Within hybrid DFT (HSE06), Ga3PdPt2LaCa2 in No. 38 (at p = 9 GPa) is found to have a theoretical band gap of 0.00 eV.

Y3AsOS2 in C2/m (on the lattice of La3AsOS2) was studied in hybrid DFT (HSE06), where its theoretical band gap equals 0.98 eV.

ZrS in No. 129 (+3% (110) biaxial strain) was studied in hybrid DFT (HSE06), where its theoretical band gap equals 0.00 eV. Experiment gives unstrained ZrS (NaCl type, Fm-3m) a band gap of 0 eV (a metal, no gap).

BCl3 in P63/m (at 8 GPa) was studied in B3LYP, where its theoretical band gap equals 5.64 eV.

PbRb2Br4 in No. 12 was studied in hybrid DFT (HSE06) (remark: doubtful: it relaxed to a cell whose proportions differ from the given one's by over 8%), where its theoretical band gap equals 3.76 eV.

RhCoFeV in No. 47 was studied in DFT (r2SCAN) (remark: doubtful), where its theoretical band gap equals 0.00 eV.

IrYP in No. 187 was studied in hybrid DFT (HSE06), where its theoretical band gap equals 0.00 eV.

orthorhombic Sb2Se3 (+4.5% shear deformation between [001] and [010]) was studied in HSE06+D3, where its theoretical band gap equals 1.44 eV. As measured, unstrained Sb2Se3 (Pnma) has a band gap of 1.2 eV (300 K).

Within DFT (PBEsol), Sr3RuO6 in C2/m (-0.5% uniaxial strain along [100]) is found to have a theoretical band gap of 0.00 eV.

Within DFT (r2SCAN), palmierite-type Nb2Ba3O8 in No. 166 (at p = 4.5 GPa) is found to have a theoretical band gap of 5.36 eV.

Mo2W2Nb3 in No. 166 was studied in optB86b-vdW, where its theoretical band gap equals 0.00 eV.

Ga2AlAg3S6 in No. 159 (+2.4% strain applied along the [11-20] axis) was studied in SG4, where its theoretical band gap equals 1.05 eV.

Within WC, InLi2SrGe in No. 107 is found to have a theoretical band gap of 0.00 eV.

Sc6IrCo5 in Cmmm (+3% uniaxial strain along [001]) was studied in hybrid DFT (HSE06), where its theoretical band gap equals 0.00 eV.

InBiSb2Te6 in No. 5 (C2 chemical order, 58% hetero-pairs) was studied in DFT (r2SCAN), where its theoretical band gap equals 0.00 eV.

GaAl2Ir3Sr3Ba3 in No. 8 (+0.8% strain applied along the [010] axis) was studied in HSEsol, where its theoretical band gap equals 0.00 eV.

face-centered cubic Rh (under biaxial strain of +2% in the (110) plane, other dimensions fixed) was studied in DFT (r2SCAN), where its theoretical band gap equals 0.00 eV. Experimentally, unstrained Rh (Fm-3m) has a band gap of 0 eV (a metal, no gap).

Al5Ga2Sb7 in No. 160 was studied in hybrid DFT (HSE06), where its theoretical band gap equals 1.29 eV.

CoVGe in No. 186 was studied in DFT (PBEsol), where its theoretical band gap equals 0.00 eV.

Within DFT (PBEsol), VBiSe4 in No. 52 is found to have a theoretical band gap of 0.00 eV.

Na4GaCl5 in C2/m was studied in hybrid DFT (HSE06), where its theoretical band gap equals 4.68 eV.

LiNCO in No. 160 was studied in hybrid DFT (HSE06), where its theoretical band gap equals 6.20 eV.

Within r2SCANh, Sn3Si3N8 in No. 6 is found to have a theoretical band gap of 2.86 eV.

tetragonal WO3 in P4/ncc (-0.75% uniaxial strain along [001]) was studied in TPSSh, where its theoretical band gap equals 1.72 eV. Measurements on unstrained WO3 (P21/c) find a band gap of 2.7 eV.

Within TM, InHgSb in No. 12 is found to have a theoretical band gap of 0.00 eV.

Pb3STeSe in No. 12 (-1.2% (100) biaxial strain) was studied in r2SCAN+rVV10, where its theoretical band gap equals 0.54 eV.

alpha-NaN3 was studied in vdW-DF3-opt1, where its theoretical band gap equals 3.98 eV.

CaP2GeO6 in No. 148 was studied in hybrid DFT (HSE06) (remark: doubtful: the cell's symmetry or starting geometry may have kept it from a lower structure), where its theoretical band gap equals 0.00 eV.

C5H6N2O4 in No. 2 (at p = 6 GPa) was studied in HSE06+D3, where its theoretical band gap equals 4.55 eV.

Ni2PtFe3 in No. 65 was studied in SCAN, where its theoretical band gap equals 0.00 eV.

Within hybrid DFT (HSE06), RhCu7 in Fm-3m (-2% biaxial strain in the (001) plane) is found to have a theoretical band gap of 0.00 eV.

MgPt2Ni in P4/mmm (spins ferromagnetic) was studied in HSEsol, where its theoretical band gap equals 0.00 eV.